First-principles data

| compound | space group | case | observed | theory | remark | result |
|---|---|---|---|---|---|---|
| Nb3Mo3AgAl | R3 | neutral Nb-on-Mo antisite, 32-atom cell | - | vdW-DF2 | - | density of states within about 0.4 eV of the Fermi level 1.083 states/eV per atom |
| Ti2C | - | (100)-oriented film, thickness ≈ 10 Å, Cr substituted for the outermost Ti | - | GGA-PBEsol | - | work function 3.89 eV |
| hexagonal Zr2ZnN | P63/mmc, No. 194 | B_N center, with 25% boron | - | GGA-PBEsol | - | density of states within about 0.4 eV of the Fermi level 0.660 states/eV per atom |
| orthorhombic In2ZnN | Cmcm, No. 63 | - | - | GGA-PBEsol | - | energy of formation 0.24 eV/atom |
| tetragonal Y4Rh3Bi8 | P-4m2, No. 115 | neutral Rh_Bi center (site 3 of 4), 30-atom supercell, referenced to the pure elements | - | optB88-vdW | doubtful: it includes the strain energy of another functional's geometry | defect formation energy 1.25 eV |
| orthorhombic Y2Pd3PtGe4 | C222, No. 21 | - | - | r²SCAN | - | lattice constant a 5.936 Å; lattice constant b 5.948 Å; lattice constant c 10.37 Å |
| MgZn4O5 | Immm | - | - | rigid-ion Morse (force field) | - | bulk modulus 186 GPa |
| orthorhombic TiTaMo3 | Fmm2, No. 42 | (010)-oriented surface, film 9.1 angstroms in thickness | - | N12 | - | work function 4.30 eV |
| triclinic KTiPSe5 | P-1, No. 2 | - | - | HSE | - | lattice constant a 18.86 Å; lattice constant b 7.425 Å; lattice constant c 6.902 Å |
| tetragonal YTi2Co2 | I4/mmm, No. 139 | (100)-oriented surface, film 4.1 angstroms in thickness | - | r²SCAN+rVV10 | - | work function 2.81 eV |
| tetragonal Ta2Nb2Mn | I4/mmm, No. 139 | (101)-oriented surface, film 12.4 angstroms in thickness | - | r²SCAN | - | mean distance to the nearest neighbour 2.646 Å; distance between the film's outermost nuclei 11.38 Å; shortest distance between two atoms 2.391 Å |
| monoclinic MgAgSe2O6 | C2/m, No. 12 | I_Se center, 1 out of 6 | - | mBEEF | doubtful: it includes the strain energy of another functional's geometry | substitution energy 1.43 eV |
| hexagonal WRu5 | P-62m, No. 189 | (10-10)-oriented surface, film 16.3 angstroms in thickness | - | HSE12s | - | computed band gap 0.00 eV |
| 1T-HfS2 | P-3m1 | Se substituting for S, 1 in 18 | undoped HfS2 (P-3m1): band gap = 1.9 eV | DSH | - | computed widest gap near the Fermi level 2.081 eV; computed gap between filled and empty levels 2.081 eV |
| monoclinic Ba2InTe4 | P21/m, No. 11 | neutral V_In center, 28-atom supercell, referenced to the pure elements | - | BEEF-vdW | doubtful: it includes the strain energy of another functional's geometry | defect formation energy 2.49 eV |
| cubic ZrIn6 | Fm-3m, No. 225 | neutral He_i center, indium-rich, 28 atoms/cell | - | SevenNet-0 (machine-learned potential) | - | defect formation energy -0.06 eV |
| HgZnSe2 | Cm | - | - | r²SCAN+rVV10 | - | computed band gap 0.31 eV |
| chalcopyrite AgAlS2 | I-42d, No. 122 | Pt_Al center, 1 out of 10 | undoped AgAlS2 (I-42d): band gap = 3.13 eV (single crystal, room-temperature gap) | HSE | - | computed widest gap near the Fermi level 1.226 eV; computed gap between filled and empty levels 1.084 eV; net spin moment of the cell 3 μB; largest spin moment on one atom 1.155 μB |
| tetragonal YUO4 | I41/amd, No. 141 | - | - | PBEsol+SOC | doubtful | density of states within about 0.4 eV of the Fermi level 0.780 states/eV per atom; largest spin moment on one atom 0.653 μB; largest orbital moment on one atom, in size 0.937 μB |
| monoclinic HCrO2 | Pc, No. 7 | Mn_Cr center, 1 out of 12 | - | BEEF-vdW | - | net spin moment of the cell 1 μB; largest spin moment on one atom 3.642 μB |
| monoclinic Mg6TlIn3Ga6 | C2, No. 5 | - | - | GGA-PBEsol | - | energy of formation -0.07 eV/atom |
| trigonal Al2B6N5P3 | P3m1, No. 156 | S_P center (site 1 of 3), with 16.7% sulfur | - | HSE | doubtful: the moment doesn't fit the electron count, so bands are partly filled on this k-mesh | computed gap between filled and empty levels 0.000 eV; net spin moment of the cell 0.625 μB; largest spin moment on one atom 0.058 μB |
| tetragonal MgCu2GeSe4 | I-42m, No. 121 | (100)-oriented surface, film 11.4 angstroms in thickness | - | HSE | - | electron affinity 4.97 eV |
| SiTe2 | - | Sn_Si center in a sheet, 1 out of 8 | - | r²SCAN | - | substitution energy -0.09 eV |